compound & symmetry & case & functional & remark & result & lab value \\
\hline
CrPt6Ga & P4/mmm & neutral Cr-on-Ga antisite, 32-atom cell, from the pure elements & DFT (r2SCAN) & - & formation energy 0.5 eV & - \\
HfSe$_3$Te$_3$Zr$_2$ & #8 & 2D form, layer count 2 & rVV10 & - & energy of cleavage 0.4 J/m^2 & - \\
ordered Hf$_{0.8}$Ti$_{0.2}$N (100) surface & #87 & 10.6 Å thin film & hybrid DFT (HSE06) & - & calculated electronic band gap 0.0 eV & - \\
Zr3C2 & R-3m & - & AM05 & - & density of states within about 0.4 eV of the Fermi energy 0.541 states/eV per atom & - \\
BiKSeTe (11-20) surface & #160 & 10.9 Å thin film & DFT (PBEsol) & - & surface energy σ 0.4 J/m^2 & - \\
Nb11Mo & Cmmm & - & r²SCAN+D3(BJ)-ATM & - & volume 18 Å^3/atom & - \\
AsS$_2$Tl & #2 & - & r²SCAN+rVV10 & - & volume 26 Å^3/atom & AsS2Tl (P21/c): volume 25.76 Å³/atom (diffraction) \\
Ag$_2$CaGeSi & #107 & - & DFT (PBEsol) & - & density of states within about 0.4 eV of the Fermi energy 0.308 states/eV per atom & - \\
BiGaPd$_2$Ti$_2$ & #122 & neutral palladium-on-bismuth antisite defect (PdBi), 24-atom supercell, referenced to the pure elements & PET-OMat-S (machine-learned potential) & - & formation energy 1.2 eV & - \\
Sr2PdNi3Ge4 & C222 & - & DFT (PBEsol) & - & density of states within about 0.4 eV of the Fermi energy 0.588 states/eV per atom & - \\
NSc$_2$Zn (001) surface & #63 & 4.4 Å thin film & optB88-vdW & - & vacuum work function 2.7 eV & - \\
Hg3S2Se & P3m1 & (11-20) surface, 8.4 Å film & hybrid DFT (HSE06) & doubtful: the cells may differ in a second way, such as a distortion that only some of them made, so their differences needn't come from the stated change & conduction band minimum below the vacuum level 4.5 eV & - \\
Ag$_2$F$_5$Zn & #9 & mercury substitutional on zinc (HgZn), 1/4 substitution & GAM & doubtful: the average over energy may be far from the value at the Fermi level itself, and can even change the other way & density of states within about 0.4 eV of the Fermi energy 0.457 states/eV per atom & - \\
α-As$_2$Te$_3$ & #12 & - & GW (G₀W₀@r²SCAN) & - & calculated largest gap near E$_F$ 0.790 eV; calculated occupied-unoccupied gap 0.790 eV & band gap 1.0 eV (monoclinic, 0 K) \\
Ti6PdBi & Pm-3 & neutral Pd vacancy, 32-atom cell, from the pure elements & PET-MAD-S 1.6 (machine-learned potential) & - & formation energy 3.9 eV & - \\
Br$_6$Ga$_2$Ra & #146 & 2D form, 1 ML & r²SCAN+D3(BJ)+SOC & - & hole effective mass (harmonic mean over directions) 8.468 m_e & - \\
Ag$_2$GeHgSe$_2$Te$_2$ (110) surface & #42 & 12.3 Å thin film & DFT (r2SCAN) & doubtful: the cells may differ in a second way, such as a distortion that only some of them made, so their differences needn't come from the stated change & surface energy σ 0.3 J/m^2 & - \\
AgAlMg$_2$S$_4$ & #121 & - & DFT (PBEsol) & - & formation enthalpy -1.1 eV per atom & - \\
As$_2$Cs$_2$Ga$_2$O & #12 & - & DFT (r2SCAN) & - & formation enthalpy -1.0 eV per atom & - \\
Ga$_2$PdPtTi$_2$ & #187 & mercury substitutional on gallium (HgGa) (next to 3 Pd, 2 Pt and 6 Ti), 25% Hg-doped & HISS & - & density of states within about 0.4 eV of the Fermi energy 0.414 states/eV per atom & - \\
CdHg$_2$Ti & #123 & - & r²SCAN+D3(BJ)-ATM & - & density of states within about 0.4 eV of the Fermi energy 0.576 states/eV per atom; spin polarization near the Fermi level -6.73 %; largest single-site spin moment (m$_{max}$) 1.375 Bohr magnetons & - \\
CN$_2$Pb & #62 & 2D form, 1 ML & HSE12s & - & VBM depth below vacuum 5.0 eV & - \\
Ni$_2$Si$_2$TiW (010) surface & #11 & 5.4 Å thin film & GAM & - & vacuum work function 4.6 eV & - \\
LuS$_2$Tl (11-20) surface & #166 & 3.9 Å thin film & GAM & - & conduction band minimum below the vacuum level 3.1 eV & - \\
Cu$_5$RuTi$_6$ (010) surface & #35 & 6.5 Å thin film & hybrid DFT (HSE06) & - & vacuum work function 4.2 eV & - \\
Sc2ZrO & Cmmm & - & DFT (PBEsol) & without LO-TO splitting & maximum zone-center phonon frequency (no LO-TO splitting) 479 cm-1 & - \\
ordered Ga$_{0.8}$Al$_{0.2}$As$_{0.4}$Sb$_{0.6}$ & #8 & - & hybrid DFT (HSE06) & - & calculated largest gap near E$_F$ 0.794 eV; calculated occupied-unoccupied gap 0.794 eV & - \\
Ba$_2$H$_4$Ni & #139 & - & DFT-LDA & - & calculated electronic band gap 0.7 eV & - \\
Co$_2$NiSi$_2$Ti & #31 & neutral nickel-on-titanium antisite defect (NiTi), 24-atom supercell, referenced to the pure elements & TM & doubtful: it includes the strain energy of another functional's geometry & formation energy 1.2 eV & - \\
Ag$_4$AuBa$_5$ (110) surface & #123 & 11.3 Å thin film & DFT (PBEsol) & - & density of states within about 0.2 eV of the Fermi energy 0.986 states/eV per atom & - \\
AlBeGaSe$_4$ & #82 & lead substitutional on aluminum (PbAl), 1/8 substitution & WC & doubtful: the moment doesn't fit the electron count, so bands are partly filled on this k-mesh & total magnetization of the cell 0.717 Bohr magnetons; largest single-site spin moment (m$_{max}$) 0.073 Bohr magnetons & - \\
HMnCl$_{3}$ & - & Cu-for-Mn substitution in a sheet, substitution level 1/6 & DFT (r2SCAN) & not the ground state & total magnetization of the cell 26 Bohr magnetons; largest single-site spin moment (m$_{max}$) 4.552 Bohr magnetons & - \\